According to SevenNet-0 (machine-learned potential), tetragonal LaNbO4 [P-4m2, tetragonal] (remark: without LO-TO splitting) has an ω_max(Γ) of 631 1/cm. Experimentally, LaNbO4 (C2/c) has a highest zone-centre phonon of 803 cm⁻¹ (at room temperature, by Raman spectroscopy, on a polycrystal).